formula & symmetry & system & measured & functional & remark & result \\
\hline
tetragonal tungsten disilicide & I4/mmm, No. 139 & - & bulk modulus 222 GPa & optB88-vdW & - & bulk modulus 208 GPa \\
hcp Ru & P63/mmc & - & shear modulus 173 GPa (hcp, 298 K, annealed), Young's modulus 413.7 GPa (annealed), Poisson's ratio 0.251 (hcp), C11 576.3 GPa, C12 187.4 GPa (hexagonal, single crystal, 293 K, ultrasonic), C13 168 GPa (hcp, 300 K) & rev-vdW-DF2 & - & isotropic shear modulus 203 GPa; isotropic Young's modulus 506 GPa; isotropic Poisson's ratio 0.243; elastic constant C11 592 GPa; elastic constant C12 192 GPa; elastic constant C13 180 GPa \\
cubic Ba4Ag3Ge20 & Pm-3n, No. 223 & - & - & optB88-vdW & - & formation energy -0.29 eV per atom \\
BaFeF4 & Cmc21 & - & ordered moment 4.2 μB (for Fe) & r²SCAN+U & - & spin moment of Fe 3.42 μB \\
monoclinic CDP (CsH2PO4) & P2_1/m, No. 11 & - & - & HSE06, Reuss's bound, as under hydrostatic pressure & - & bulk modulus 20 GPa \\
cubic Laves phase ScIr2 & - & - & volume 16.53 Å³/atom (diffraction) & rVV10 & - & volume 17.4 Å³ per atom \\
413 MAX phase AlTi4N3 & - & - & - & optB86b-vdW & - & elastic constant C33 376 GPa; elastic constant C44 164 GPa; elastic constant C66 156 GPa \\
langasite-type catangasite & - & - & static permittivity 18.2 (langasite structure, ordered, single crystal, along a, 298 K, component 11) & PBE+D3 & - & static dielectric constant 28.7 \\
monoclinic K4Ge(P2S6)2 & C2/c, No. 15 & - & volume 25.91 Å³/atom (293 K, diffraction) & BLYP & it relaxed far from the starting structure & volume 34.4 Å³ per atom \\
orthorhombic Y-124 (Ba2YCu4O8) & Cmmm, No. 65 & - & - & BEEF-vdW & - & spin moment of Cu 0.00 μB \\
rock-salt potassium chloride & - & - & shear modulus 9.4 GPa (295 K, Voigt-Reuss-Hill average of measured elastic constants), Young's modulus 25 GPa (cubic, polycrystal, 293 K), Poisson's ratio 0.29 (rocksalt), C11 40 GPa (NaCl type, single crystal), C12 6.98 GPa (B1, single crystal, 298 K, adiabatic) & r²SCAN+D3 & - & isotropic shear modulus 10.9 GPa; isotropic Young's modulus 27.9 GPa; isotropic Poisson's ratio 0.276; elastic constant C11 51.5 GPa; elastic constant C12 5.4 GPa; elastic constant C13 5.4 GPa \\
monoclinic KInSe2 & C2/c, No. 15 & - & volume 31.17 Å³/atom (diffraction) & r²SCAN0 & - & volume 31.8 Å³ per atom \\
monoclinic lead chromate (PbCrO4) & P2_1/c, No. 14 & at the r²SCAN equilibrium geometry & band gap 2.3 eV (monazite, monoclinic P21/n, optical absorption) & HISS & - & calculated least direct gap 3.30 eV \\
K2Au2SnS4 & P-1 & - & - & MS2 & - & formation energy -0.67 eV per atom \\
Eu9MgB20O41S2 & P63/m & - & - & r²SCAN+D3 & - & magnetic moment 0.78 μB per atom \\
zinc-blende gallium(III) nitride & - & - & GaN (P63mc): formation enthalpy -160 kJ/mol, or -0.81 eV/atom (298 K, thermochemical tables) & rev-vdW-DF2 & - & formation energy -0.56 eV per atom \\
alpha-CoI2 & P-3m1 & - & - & DFT (PBE) & - & spin moment of Co 1.29 μB \\
orthorhombic cesium tetrachloromercurate (Cs2HgCl4) & Pnma, No. 62 & - & volume 35.38 Å³/atom (diffraction) & HSE06+D3 & - & volume 34.5 Å³ per atom \\
AuBe5-type ZrNi5 & - & - & - & DFT (PBEsol) & - & volume 12.0 Å³ per atom \\
orthorhombic BaHgSe2 & Pmc2_1, No. 26 & - & band gap 1.56 eV (optical diffuse reflectance spectroscopy) & PBE0 & - & calculated least direct gap 2.27 eV \\
zinc aluminate spinel & Fd-3m, No. 227 & - & shear modulus 95.1 GPa (gahnite, Voigt-Reuss-Hill average, Brillouin scattering), Young's modulus 282 GPa (polycrystal), C11 295 GPa (spinel, single crystal, 298 K, Brillouin scattering), C12 163 GPa (spinel, single crystal, 298 K, Brillouin scattering) & MS2 & - & isotropic shear modulus 107 GPa; isotropic Young's modulus 276 GPa; isotropic Poisson's ratio 0.284; elastic constant C11 305 GPa; elastic constant C12 168 GPa; elastic constant C13 168 GPa \\
tetragonal Tl2TeBr6 & P4/mnc, No. 128 & - & a = 7.468 Å (X-ray powder diffraction) & hybrid DFT (HSE06) & - & lattice constant a 7.555 Å; lattice constant c 11.198 Å \\
tetragonal LuAu2 & I4/mmm, No. 139 & - & - & revPBE+D3 & - & volume 19.2 Å³ per atom \\
pseudobrookite magnesium dititanate & - & - & volume 11.37 Å³/atom (diffraction) & DFT (r2SCAN) & - & volume 11.3 Å³ per atom \\
C40 VSi2 & P6422 & - & a = 4.571 Å (hexagonal) & LAK & - & lattice constant a 4.549 Å; lattice constant c 6.352 Å \\
SrFe12O19 & P63/mmc & - & a = 5.89, c = 23.04 Å (M-type hexagonal ferrite, 298 K) & revPBE & - & lattice constant a 5.914 Å; lattice constant c 23.364 Å \\
monoclinic Ga4SnS7 & Pc, No. 7 & - & band gap 3.1 eV & revPBE+D3 & D3 may have made this false & calculated least direct gap 2.57 eV \\
cubic iron orthogermanate (Fe2GeO4) & Fd-3m, No. 227 & - & volume 10.63 Å³/atom (diffraction) & LAK & - & volume 10.9 Å³ per atom \\
Fe2P-type palladium silicide & - & - & a = 6.528, c = 3.437 Å (Fe2P type (C22), Si-rich limit) & vdW-DF2 & - & lattice constant a 6.671 Å; lattice constant c 3.701 Å \\
cubic magnesium plumbide (Mg2Pb) & Fm-3m, No. 225 & at the r²SCAN equilibrium geometry & - & B3LYP & - & calculated band gap 0.61 eV \\
tetragonal Cs5P5Se12 & P-4, No. 81 & - & volume 33.46 Å³/atom (292 K, diffraction) & revPBE+D3 & - & volume 32.6 Å³ per atom \\
PrScO3 & Pnma & - & PrScO3 (Pnma): static permittivity 29 (film, along b, microwave microscopy) & BLYP & - & static dielectric constant 29.2 \\